Calculated properties

Calculations on rocksalt TiN (-3.6% uniaxial strain along [111]) with PBE (remark: without LO-TO splitting) yield a maximum zone-center phonon frequency (no LO-TO splitting) of 532 cm⁻¹.

Experiment gives unstrained ZrGeO4 (I41/a) a highest zone-centre phonon of 802 cm⁻¹ (powder, Raman spectroscopy). With PBEsol, we obtain for ZrGeO4 (C2/m) (on the lattice of ZrTiO4) (remark: without LO-TO splitting) a maximum zone-center phonon frequency (no LO-TO splitting) of 802 cm⁻¹.